First-principles data

MgGeN2 (P3m1), +2.25% shear strain between [1-100] and [0001] / HSE06 / calculated direct band gap 1.441 eV [expt.: MgGeN2 (Pna21): band gap = 4.28 eV (film, optical transmittance)]
TiZrS3Se (P3m1, no. 156), under +1.8% shear between [1-100] and [0001] / HSE06 / calculated direct band gap 0.947 eV
Al2GaN3 (Cm, no. 8) / HSE06@PBE / calculated direct band gap 4.708 eV [expt.: Al2GaN3 (alloy, P63mc): band gap = 4.87 eV (film, optical transmittance and reflectance)]
ZnMgSSe (P3m1, no. 156) / PBEsol+U / calculated direct band gap 1.660 eV
Se (P3121, no. 152), (0001) plane strained biaxially by +1.5%, remaining dimensions unchanged / PBE+D3(BJ) / calculated direct band gap 0.569 eV [expt.: unstrained Se (P3221): smallest direct gap = 1.95 eV (at an unstated temperature)]
Mo2BiCsO8 (P-3m1, no. 164) / SCAN / calculated direct band gap 3.887 eV
CdMgSe2 (R3m, no. 160), using the MgZnSe2 cell parameters / r2SCAN0 / calculated direct band gap 3.797 eV
PbHfSi2N4O2 (P1, no. 1) / PBEsol+U / calculated direct band gap 1.441 eV
Ga4TeSe2S (P3m1, no. 156), uniaxial strain ε = +1% along [11-20] / r2SCAN+D3(BJ) / calculated direct band gap 0.687 eV
K3Li3PAs (R3m), -0.8% biaxial strain in the (0001) plane / HSE06@PBE / calculated direct band gap 1.956 eV
tetragonal InTlTe2, under +1.5% shear between [100] and [001] / PBE / calculated direct band gap 0.763 eV
t-Te, (0001) plane strained biaxially by +2%, remaining dimensions unchanged / PBE+D3(BJ) (remark: doubtful: the gap is so narrow that the bands may be crossed or inverted) / calculated direct band gap 0.069 eV [expt.: unstrained Te (P3121): band gap = 0.33 eV (0 K)]
SnPtS4, sheet / PBEsol / calculated direct band gap 1.711 eV
Bi2Mg2Ba (P-3m1, no. 164) / PBEsol / calculated direct band gap 0.577 eV
SnCdS2 (R-3m) / PBEsol / calculated direct band gap 0.622 eV
SnZr2SiO8 (I-4m2, no. 119), +1% (001) biaxial strain / MS2 / calculated direct band gap 3.585 eV
rutile GeO2 (P42/mnm), started as rutile / GW (G0W0 from PBE) / calculated direct band gap 3.296 eV [expt.: optical gap = 5.35 eV (rutile, direct-allowed transition)]
Al2SeS (P-6m2), -2.25% biaxial strain in the (0001) plane, other dimensions held / GW (G0W0 from PBE) / calculated direct band gap 3.222 eV
Al2CdSe2Te2 (C2, no. 5), -3% (001) biaxial strain / HSE06@PBE / calculated direct band gap 2.212 eV
TiZrBa2O6 (P4/mmm, no. 123), external pressure of 8 GPa / PW91 / calculated direct band gap 2.506 eV
Na2ClBr (R-3m) / HSE06@PBE / calculated direct band gap 5.689 eV
β-SiC / GW (G0W0 from PBE) / calculated direct band gap 5.593 eV [expt.: smallest direct gap = 6.0 eV (cubic, 300 K)]
ZnMgSe2 (R3m, no. 160), uniaxial strain ε = +1% along [11-20] / HSE06@PBE / calculated direct band gap 2.593 eV
SnSc2S2Te2 (I-4m2) / PBE (remark: doubtful: the gap is so narrow that the bands may be crossed or inverted) / calculated direct band gap 0.702 eV
Zn5MgS6 (Pmm2, no. 25) / HSE06@PBE / calculated direct band gap 3.514 eV
Cd2SSe (P-4m2), +3% biaxial strain in the (001) plane / PBE0@PBE / calculated direct band gap 2.211 eV
2H-SiGe / HSEsol / calculated direct band gap 0.955 eV
chalcopyrite GaCuTe2 (I-42d, no. 122) / WC / calculated direct band gap 0.305 eV [expt.: band gap = 1.24 eV (chalcopyrite)]
SnSi7 (Pmm2, no. 25), using the GeSi7 cell parameters / HSE06 (remark: doubtful: the step to a band edge, which was taken from another method's bands, may not hold here) / calculated direct band gap 0.775 eV
Mg3ZnO4 (P4/mmm), at 10 GPa / PBE0+D3(BJ)-ATM / calculated direct band gap 6.584 eV
Bi2LiKO6 (R3, no. 146), using the KLiNb2O6 cell parameters / PBEsol / calculated direct band gap 0.519 eV
In4Te3S (Cmmm), +1.6% biaxial strain in the (001) plane, other dimensions held / HSE06@PBE / calculated direct band gap 0.659 eV